{"compound": "La3Pt3Bi4 intermetallic", "space_group": "I-43d", "method": "a Pourbaix diagram (r2SCAN+rVV10, with tabulated energies of ions and oxides)", "largest share of its atoms other than O and H that dissolve or leave as gas at pH 7 from −0.7 to 0.7 V [%]": 70, "volume of the solids with oxygen that it turns into where it is least stable at pH 7 from −0.7 to 0.7 V, over its own": 0.0, "largest driving force to decompose in water at pH 7 from −0.7 to 0.7 V [eV per atom]": 1.86}
{"compound": "VRuRhZn intermetallic", "space_group": "F-43m", "method": "r2SCAN meta-GGA", "shear modulus [GPa]": 109, "Young's modulus [GPa]": 284}
{"compound": "titanite-type CaAlTaO5", "method": "r2SCANh", "calculated least direct gap [eV]": 5.47, "calculated band gap with spin-orbit coupling [eV]": 5.34, "density [g/cm³]": 5.44, "energy above competing phases [meV/atom]": 5}
{"compound": "cesium mercury telluride Cs2Hg3Te4", "space_group": "Ibam", "method": "r2SCAN+rVV10", "formation energy [eV/atom]": -0.61}
{"compound": "copper diselenide", "space_group": "Pnnm", "method": "r2SCAN meta-GGA", "density [g/cm³]": 6.27, "energy above competing phases [meV/atom]": -7, "cohesive energy [eV/atom]": 3.12, "states at Fermi level [per eV per atom]": 0.47}
{"compound": "Li5(CN2)N", "space_group": "P3m1", "system": "ISPIN = 1", "method": "r2SCAN meta-GGA", "calculated band gap [eV]": 2.39}
{"compound": "lanthanum actinium sulfide LaAcS3", "space_group": "Pnma", "method": "r2SCAN+rVV10", "energy to give off solid S [eV per atom]": 2.90, "mass that the first step gives off as S [%]": 3.5}
{"compound": "potassium fluoroformate", "space_group": "I4_1cd", "method": "r2SCAN meta-GGA", "magnetic moment [μB/atom]": 0.00}
{"compound": "Tl2MgTe2", "space_group": "P-3m1", "method": "r2SCAN+rVV10", "volume [Å³/atom]": 31.8}
{"compound": "Co3OF5", "space_group": "P2_1/m", "method": "r2SCAN meta-GGA", "volume [Å³/atom]": 10.9}
{"compound": "zirconium iridium germanide Zr4Ir7Ge6", "space_group": "Im-3m", "method": "DFT (PBE)", "formation energy [eV/atom]": -0.77}
{"compound": "Mn3CoB4", "space_group": "Pm", "method": "DFT (PBE)", "formation energy [eV/atom]": -0.43}
{"compound": "rubidium chromium bromide Rb2CrBr4", "space_group": "P4/mmm", "method": "r2SCAN+U", "formation energy [eV/atom]": -1.56}
{"compound": "sodium tungsten fluoride NaWF7", "space_group": "R3m", "method": "DFT (PBE)", "magnetic moment [μB/atom]": 0.00}
{"compound": "uranium boride UB", "space_group": "Cmcm", "method": "r2SCAN meta-GGA", "density [g/cm³]": 15.68, "cohesive energy [eV/atom]": 6.22, "states at Fermi level [per eV per atom]": 0.841}
{"compound": "potassium manganese selenide K2MnSe2", "space_group": "Ibam", "method": "r2SCAN+rVV10", "largest atomic moment [μB]": 4.16, "magnetisation [T]": 0.00, "lead of parallel spins over the best other order [meV per magnetic atom]": -170}